C4H5NO4Se in P-1, +0.8% uniaxial strain along [010]
functional: DD-PBE0
calculated Eg (direct): 5.637 eV

Fe2PtAl3 in P4/mmm, +2% uniaxial strain along [100]
functional: PET-OMat-S (machine-learned potential)
energy relative to the unstrained structure: 1.972 meV atom⁻¹
stress along the uniaxial loading direction (positive for tension): 2.461 GPa

NiMgAs in F-43m, no. 216
functional: WC
ΔEf: -0.4 eV per atom

Hf4NbN4 in I4/m, no. 87
functional: r2SCAN
mass density: 12.67 g cm⁻³
average nearest-neighbor distance ⟨dNN⟩: 2.213 Å
a: 7.049 Å
cell parameter along the c axis: 4.551 Å
avg. NN distance at the Nb site (4 neighbors): 2.255 Å

Ga4Al3As7 in P1, no. 1
functional: LDA
calculated Eg (direct): 1.153 eV

Fe2NiB in I-4, +4.5% uniaxial strain along [100]
functional: PET-OMat-S (machine-learned potential)
average volume per atom: 10 Å³/atom

InAlO3 in R3c, -0.5% biaxial strain in the (0001) plane
functional: SCAN
effective mass of electrons: 0.32 m0

MgHg2Se3 in P-3m1, no. 164
functional: PBEsol+D3(BJ)
remark: doubtful: it includes the strain energy of another functional's geometry
ΔEf: -0.5 eV per atom

CaYSe2 in R-3m, no. 166
functional: PBEsol
lowest zone-center optical phonon frequency (negative if imaginary): 148.9 1/cm

COSe in R3m, no. 160
functional: r²SCAN+D3(BJ)
calculated band-gap energy: 4.3 eV

MoAu8 in I4/mmm, no. 139
functional: SevenNet-0 (machine-learned potential)
average volume per atom: 18 Å³/atom

V3S2Te4 in P3m1, no. 156, spin-polarized, FM
functional: r²SCAN+rVV10
N(E) within ~0.4 eV of EF: 0.445 states/eV per atom
near-EF spin polarization: 5.48 %
largest local spin magnetic moment μ_spin: 1.302 μ_B

SrPdAs in P-6m2, no. 187, using the BaPdAs cell parameters
functional: LDA
N(E) within ~0.2 eV of EF: 0.480 states/eV per atom
average band velocity magnitude at EF: 5.987 10⁵ m/s

Sn3Pb5O8 in I4mm, no. 107
functional: rSCAN
effective mass of electrons: 0.33 m0

SbSeBr in P3m1, no. 156, ordered P3m1 structure with 38% unlike-atom pairs
functional: PET-OMat-S (machine-learned potential)
remark: doubtful: it includes the strain energy of another functional's geometry
energy relative to the P63mc ordering: 1.645 meV atom⁻¹

Ta2W3Sn in Cmmm, no. 65
functional: PBEsol
ΔEf: 0.1 eV per atom

In4CuO7 in C2/m, no. 12
functional: HSE06
ΔEf: -1.2 eV per atom

SrAu3Ni2 in P6/mmm, no. 191
functional: HSE06
remark: doubtful: the run may have ended in a false, metastable or unconverged electronic or spin state
near-EF spin polarization: -56.06 %
elastic modulus C11: 76.17 GPa
elastic modulus C12: 169.5 GPa
elastic modulus C13: 65.33 GPa
elastic modulus C33: 128.9 GPa
elastic modulus C44: 45.91 GPa

Cs6AgAuSe2 in P-6m2, no. 187
functional: WC
calculated Eg (direct): 1.827 eV

ZrSnSe2Te2 in P2/m, no. 10
functional: r²SCAN+D3(BJ)
lowest zone-center optical phonon frequency (negative if imaginary): 28.38 1/cm

K2Ge2H4ICl in Pm, no. 6
functional: r2SCAN
mass density: 2.734 g cm⁻³
average nearest-neighbor distance ⟨dNN⟩: 2.038 Å
a: 5.930 Å
cell parameter along the b axis: 6.375 Å
cell parameter along the c axis: 6.883 Å
conventional-cell β: 114.5 degrees

Ti2MoN3 in Immm, no. 71
functional: LDA
average volume per atom: 9 Å³/atom

3R-MoSe2 in R3m, -2% uniaxial strain along [0001]
functional: HSE06+D3
calculated band-gap energy: 1.3 eV
measured: MoSe2 (3-layer polytype, R3m): optical gap = 1.51 eV (nanostructure, 2 layers, photoluminescence)

Sr2Fe2BiSbN in Cm, no. 8, using the Sr2Fe2BiAsN cell parameters
functional: PBEsol
average nearest-neighbor distance ⟨dNN⟩: 2.245 Å
avg. NN distance at the Sb site (3 neighbors): 2.529 Å